crystal  space group  case  functional  remark  result  expt.
La5Pd2Al  Fmmm  Pb substituting for Al, 1 in 4  DFT-r2SCAN  -  unit-cell edge length a 11.64 Å; lattice parameter b 11.64 Å; lattice parameter c 13.86 Å; ⟨d⟩ from the doped site to its 10 NNs 3.484 Å; relative change in mean atomic volume 1.124 %  -
tetragonal Y2Sc4Sn3O2  I4/mmm  -  DFT-r2SCAN  -  unit-cell edge length a 4.381 Å; lattice parameter c 24.21 Å  -
monoclinic MgBeSe2  Cm  chlorine substitutional on selenium (Cl_Se) (next to 1 Be), 1 in 24  DFT-HSE06  -  unit-cell edge length a 12.90 Å; lattice parameter b 3.848 Å; lattice parameter c 6.957 Å; average distance from the dopant site to its nearest neighbor 2.453 Å; relative change in mean atomic volume 0.069 %  -
tetragonal Sc2Pd2Sn  P4/mbm  -  DFT-r2SCAN  -  unit-cell edge length a 7.570 Å; lattice parameter c 3.319 Å; density 7.360 g/cm3; average nearest-neighbor distance 2.780 Å; mean interatomic distance between tin and its 14 nearest neighbouring atoms 3.191 Å  -
hexagonal SrAu2Ga  P63/mmc  silver substitutional on gold (Ag_Au), 1 in 16  DFT-r2SCAN  -  unit-cell edge length a 4.527 Å; lattice parameter c 10.64 Å; ⟨d⟩ from the doped site to its 10 NNs 3.013 Å; relative change in mean atomic volume 0.147 %  -
tetragonal MnFe4PtNi4  P4mm  -  DFT-PBEsol  -  unit-cell edge length a 2.536 Å; lattice parameter c 17.63 Å; density 10.37 g/cm3; average nearest-neighbor distance 2.487 Å; shortest interatomic distance d_min 2.477 Å  -
monoclinic TiCo6Si5  P2/m  -  DFT-PBEsol  -  unit-cell edge length a 5.372 Å; lattice parameter b 2.700 Å; lattice parameter c 9.293 Å  -
Si3C2Ge  Pmn21  -  DFT-r2SCAN  -  unit-cell edge length a 3.121 Å; lattice parameter b 10.79 Å; lattice parameter c 4.567 Å  -
triclinic Ge2SbTe4  P-1  iodine substitutional on tellurium (I_Te) (5-fold site), 1 in 20  DFT-PBEsol  -  unit-cell edge length a 4.068 Å; lattice parameter b 7.143 Å; lattice parameter c 8.285 Å; ⟨d⟩ from the doped site to its 5 NNs 3.207 Å; relative change in mean atomic volume 1.717 %  -
Hg2ZnSe3  P3m1  -  DFT-r2SCAN  -  unit-cell edge length a 4.235 Å; lattice parameter c 10.50 Å  -
triclinic ordered In0.75Ga0.25Se0.75S0.25  P1  -  HSE06+D3  -  unit-cell edge length a 3.915 Å; lattice parameter b 6.797 Å; lattice parameter c 8.713 Å; density 5.061 g/cm3; average nearest-neighbor distance 2.526 Å; mean interatomic distance between gallium and its 4 nearest neighbouring atoms 2.522 Å  -
orthorhombic Ba2ZnSi3  Fmmm  copper substitutional on zinc (Cu_Zn), 1 in 4  DFT-r2SCAN  -  unit-cell edge length a 8.345 Å; lattice parameter b 10.23 Å; lattice parameter c 14.46 Å; ⟨d⟩ from the doped site to its 3 NNs 2.366 Å; relative change in mean atomic volume -0.535 %  -
monoclinic Ba5B4O10F2  C2/c  silicon substitutional on boron (Si_B) (site 2 of 2), 1 in 8  DFT-HSE06  -  unit-cell edge length a 21.02 Å; lattice parameter b 7.050 Å; lattice parameter c 8.890 Å; ⟨d⟩ from the doped site to its 3 NNs 1.630 Å; relative change in mean atomic volume 2.989 %  -
Ge8SSe6Te  P1  P substituting for Se (site 3 of 6), 1 in 12  DFT-PBEsol  -  unit-cell edge length a 3.886 Å; lattice parameter b 7.015 Å; lattice parameter c 13.46 Å; ⟨d⟩ from the doped site to its 6 NNs 2.635 Å; relative change in mean atomic volume -1.921 %  -
tetragonal ordered Cd0.2Zn0.8O  I-4m2  gallium substitutional on zinc (Ga_Zn) (site 1 of 2), 1 in 20  DFT-r2SCAN  -  unit-cell edge length a 3.278 Å; lattice parameter c 23.49 Å; ⟨d⟩ from the doped site to its 4 NNs 1.870 Å; relative change in mean atomic volume 0.286 %  -
orthorhombic ordered Cd0.6Zn0.4S  Imm2  -  DFT-r2SCAN  -  unit-cell edge length a 3.988 Å; lattice parameter b 20.04 Å; lattice parameter c 5.726 Å  -
orthorhombic Ga5Al2N7  Imm2  arsenic substitutional on nitrogen (As_N) (site 4 of 4), 2.86% As  DFT-r2SCAN  -  unit-cell edge length a 3.176 Å; lattice parameter b 22.26 Å; lattice parameter c 4.490 Å; ⟨d⟩ from the doped site to its 4 NNs 2.256 Å; relative change in mean atomic volume 2.172 %  -
rhombohedral Pb5Sn3SeTe7  R3m  antimony substitutional on tellurium (Sb_Te) (site 5 of 7), 4.76% Sb  DFT-r2SCAN  -  unit-cell edge length a 4.527 Å; lattice parameter c 89.65 Å; ⟨d⟩ from the doped site to its 6 NNs 3.139 Å; relative change in mean atomic volume -0.274 %  -
KHO  P21/c  -  DFT-HSE06  doubtful: the cells may differ in a second way, such as a distortion that only some of them made, so their differences needn't come from the stated change  unit-cell edge length a 5.858 Å; lattice parameter c 7.965 Å  a = 5.947 Å (77 K, neutron powder diffraction, on the paper's own axes)
FeNi2  Cmcm  -  DFT-r2SCAN  -  unit-cell edge length a 3.488 Å; lattice parameter b 10.63 Å; lattice parameter c 3.553 Å; density 8.729 g/cm3; average nearest-neighbor distance 2.460 Å; shortest interatomic distance d_min 2.444 Å  FeNi2 (awaruite, Pm-3m): density 8.1 g/cm³ (natural mineral, specific gravity, minor Co, S and SiO2)
orthorhombic Ca6Zn5Ga  Cmmm  -  DFT-r2SCAN  -  unit-cell edge length a 5.148 Å; lattice parameter b 15.47 Å; lattice parameter c 7.340 Å; density 3.619 g/cm3; average nearest-neighbor distance 3.156 Å; shortest interatomic distance d_min 3.146 Å  -
Sc3Ru2Au  P4/mmm  -  DFT-r2SCAN  -  unit-cell edge length a 3.267 Å; lattice parameter c 9.672 Å  -
CuBiHfS4  Imma  -  DFT-r2SCAN  -  unit-cell edge length a 7.495 Å; lattice parameter b 7.594 Å; lattice parameter c 10.90 Å  -
tetragonal Sr3Mg2  P4/mbm  potassium substitutional on strontium (K_Sr) (14-fold site), 1 in 24  DFT-r2SCAN  -  unit-cell edge length a 9.373 Å; lattice parameter c 4.879 Å; ⟨d⟩ from the doped site to its 14 NNs 4.230 Å; relative change in mean atomic volume 0.403 %  -